formula  space group  system  functional  remark  result  expt.
hexagonal dinickel phosphide  -  -  r2SCAN+D4  -  a 5.793 Å; c lattice constant 3.338 Å  a = 5.88, c = 3.36 Å (C22)
Heusler Rh2CuSn  -  -  LAK  -  average volume per atom 15.4 Å^3/atom  volume 14.51 Å³/atom (diffraction)
NaSc(SeO3)2  Pnma  -  PBE0  -  calculated E_g 6.22 eV  optical gap 5.5 eV (298 K, UV-vis diffuse reflectance)
alpha-iron tetraphosphide  -  structure from r2SCAN relaxation  r2SCAN0  -  calculated E_g 2.92 eV  band gap 0.32 eV (monoclinic, 300 K, thermal gap, twice the resistivity activation energy, resistivity vs temperature)
ErAG (ErAG)  -  -  r2SCAN0  -  Θ_D 656 K  Debye temperature 630 K
rutile magnesium fluoride  P42/mnm  -  PET-MAD, harmonic, on a structure that the potential relaxed and DFT didn't  without LO-TO splitting  top zone-centre optical mode 525 cm⁻¹  highest zone-centre phonon 511.2 cm⁻¹ (rutile, single crystal, 300 K, Raman spectroscopy)
C15b ZrNi5  -  -  PBE+D3  -  v_L 6.08 km/s; v_T 3.33 km/s; Θ_D 480 K  Debye temperature 485 K (AuBe5 type)
K2Ce(PO4)2  I41/amd  -  r2SCAN+rVV10  -  formation energy per atom -2.82 eV/atom  -
Na7Co2O6  C2/c  -  PBE  -  formation energy per atom -1.25 eV/atom  -
cubic perovskite KTO  -  -  revPBE  -  formation energy per atom -2.49 eV/atom  formation enthalpy -1408 kJ/mol (perovskite, powder, calorimetry)
brucite (magnesium dihydroxide)  -  using the r2SCAN-rVV10 relaxed structure  r2SCAN  -  ε_inf 2.53  electronic permittivity 2.5 (brucite, single crystal, along c, square of measured refractive index)
parascandolaite (potassium magnesium trifluoride)  -  -  r2SCAN  -  ε_inf 2.01  electronic permittivity 1.85 (single crystal, infrared reflectivity at room temperature)
trititanic acid  C2/m  -  revPBE  -  average volume per atom 12.7 Å^3/atom  volume 11.31 Å³/atom (300 K, diffraction)
beta-NbPt3  -  -  PBEsol  -  formation energy per atom -0.69 eV/atom  -
Ni3Sn4  C2/m  -  r2SCANh  -  a 12.138 Å; b lattice parameter 4.012 Å; c lattice constant 5.213 Å; lattice angle β 105.15 deg  a = 12.214, b = 4.06, c = 5.219 Å (diffraction, on the paper's own axes)
rock-salt ZrN  Fm-3m  -  BLYP  -  bulk modulus K 232 GPa  bulk modulus 248 GPa
trinickel phosphide  I-4  -  r2SCAN+rVV10  -  a 8.840 Å; c lattice constant 4.316 Å  a = 8.95, c = 4.386 Å (powder, X-ray diffraction)
hexagonal yttrium orthoaluminate  P63/mmc  -  rev-vdW-DF2  -  average volume per atom 11.9 Å^3/atom  volume 12.34 Å³/atom (diffraction)
Tl2Te  C2/c  -  HSE06, corrected for spin-orbit coupling  -  calculated E_g 0.74 eV  -
PtS  P42/mmc  -  revPBE+D3  -  a 3.438 Å; c lattice constant 6.136 Å  a = 3.469, c = 6.109 Å (tetragonal, B17)
beta-lead(II) fluoride  -  -  PET-MAD, Reuss's bound at 300 K, on a structure that the potential relaxed and DFT didn't  -  bulk modulus K 69 GPa  bulk modulus 61 GPa (fluorite)
rubidium tetrachlorocuprate  Cmce  -  RPBE  -  a 16.054 Å; b lattice parameter 7.719 Å; c lattice constant 7.719 Å  a = 15.534, b = 7.197, c = 7.187 Å (diffraction, on the paper's own axes)
γ′-Ni3Al  Pm-3m  -  revPBE+D3  -  elastic tensor component C33 279 GPa; elastic tensor component C44 160 GPa; elastic tensor component C66 160 GPa  C44 125.8 GPa (cubic, single crystal)
spinel zinc gallate  -  -  r2SCAN+D3  -  bulk modulus K 202 GPa  bulk modulus 233 GPa (spinel)